Computed values

Task: estimate the vdW-DF result for AgLiTa2O6 in Cmmm (at 6 GPa).
Answer: effective mass of electrons 0.43 m_e

Task: estimate the PET-OMat-S (machine-learned potential) result for monoclinic RuHf3N2 in Cc.
Answer: Voigt–Reuss–Hill shear modulus 97.17 GPa and E_Hill 248.8 GPa

Task: estimate the PBE result for MnFe2 in Cmmm (+1% biaxial strain in the (001) plane).
Answer: longest center-to-vertex distance in the Mn coordination polyhedron 2.872 angstrom and εzz (z normal to the (001) plane) -0.713 %

Q: What does r2SCAN+D3(BJ) give for rhombohedral In2O3 (sheared by +3% between the [1-100] and [0001] axes) (remark: doubtful)?
A: The harmonic average of the effective mass of holes over crystal directions is 1.601 m_e.

Q: What does PBE give for tetragonal Al6GaSb7 in I-4m2 (ε_biax = +1% in the (001) plane)?
A: The effective mass of electrons is 0.15 m_e.

Q: What does PBE give for tetragonal HgPt5P in P4/mmm (ε_biax = +2.4% in the (001) plane)?
A: The lattice parameter a is 4.065 angstrom, the unit-cell parameter c is 7.058 angstrom, the crystal density is 17.18 g/cm3, the ⟨dNN⟩ is 2.586 angstrom, the minimum distance from Pt to its nearest neighbors is 2.470 angstrom and the longest center-to-vertex distance in the Pt coordination polyhedron is 2.941 angstrom.

Q: What does PBEsol give for hexagonal NiNaO2 in P63/mmc (remark: doubtful)?
A: The unit-cell parameter c is 12.24 angstrom.

Task: estimate the GW (G₀W₀@PBEsol) result for cubic TiSiO4 in F-43m.
Answer: computed minimum vertical band gap 7.303 eV

Q: What does WC give for rhombohedral Zn5SSe4 in R3m (ε_biax = +0.5% in the (0001) plane)?
A: The computed band gap Eg is 1.43 eV.
In experiments on ZnS0.2Se0.8 (P63mc), the band gap is 2.84 eV (nanostructure, UV-vis absorption edge).

Q: What does PBE give for a nanosheet of In2Te3 (+0.75% in-plane biaxial strain)?
A: The DOS within ~0.2 eV of EF is 0.394 states/eV per atom, the E_strain is 0.748 meV per atom and the average in-plane stress (tensile positive) is 0.572 N/m.

Q: What does PBEsol+D3(BJ) give for tetragonal ZnCa2P2 in I4/mmm?
A: The formation energy from the elements is -0.78 eV/atom.

Task: estimate the PBEsol result for trigonal NbHf2Sr3O9 in P-3m1.
Answer: crystal density 7.036 g/cm3, ⟨dNN⟩ 2.190 angstrom, lattice parameter a 5.757 angstrom, unit-cell parameter c 7.045 angstrom and average of the 6 shortest interatomic distances from the Nb site 2.005 angstrom

Q: What does PBEsol give for a nanosheet of CrNiS2Br2 (remark: doubtful)?
A: The work function φ is 5.59 eV.

Q: What does LDA give for monoclinic AlGa3NAs3 in Pm (remark: doubtful: it includes the strain energy of another functional's geometry)?
A: The formation energy from the elements is -0.35 eV/atom.

Task: estimate the rev-vdW-DF2 result for orthorhombic BrF3 in Cmc21 (+3% strain applied along the [001] axis).
Answer: effective mass of electrons 1.49 m_e

Q: What does PBEsol give for cubic SnO2 in Fd-3m?
A: The crystal density is 2.894 g/cm3, the ⟨dNN⟩ is 1.915 angstrom, the lattice parameter a is 8.844 angstrom and the average of the 4 shortest interatomic distances from the Sn site is 1.915 angstrom.
In experiments on SnO2 (cassiterite (rutile type), P42/mnm), the density is 6.8 g/cm³.